{"formula": "K2HfTaO6", "sg": "P4/mmm", "case": "P4/mmm-type order, 67% pairs of dissimilar atoms", "xc": "PET-OMAD-S (machine-learned potential)", "mean atomic volume [A^3/atom]": 13.4}
{"formula": "Hf6RuTeSe", "sg": "P-6", "xc": "DFT-PBEsol", "mean atomic volume [A^3/atom]": 19.5}
{"formula": "PdS", "sg": "P63/mmc", "case": "-2% biaxial strain in the (0001) plane", "xc": "DFT (LDA)", "mean atomic volume [A^3/atom]": 15.2, "experimental value": "unstrained PdS (P42/m): volume = 17.07 Å³/atom (diffraction)"}
{"formula": "BaMgZnGa2", "sg": "F222", "xc": "DFT-PBEsol", "mean atomic volume [A^3/atom]": 23.0}
{"formula": "CdMg3S2Te2", "sg": "R3m", "xc": "DFT-r2SCAN", "mean atomic volume [A^3/atom]": 28.2}
{"formula": "Tl2Ni3Se4", "sg": "Fmmm", "xc": "MACE-MPA-0 (machine-learned potential)", "mean atomic volume [A^3/atom]": 22.9}
{"formula": "InMn2Rh3", "sg": "P4/mmm", "xc": "DFT-r2SCAN", "mean atomic volume [A^3/atom]": 14.8}
{"formula": "2H-NbS2", "sg": "P63/mmc", "case": "+2.25% biaxial strain in the (0001) plane", "xc": "rev-vdW-DF2", "mean atomic volume [A^3/atom]": 19.5}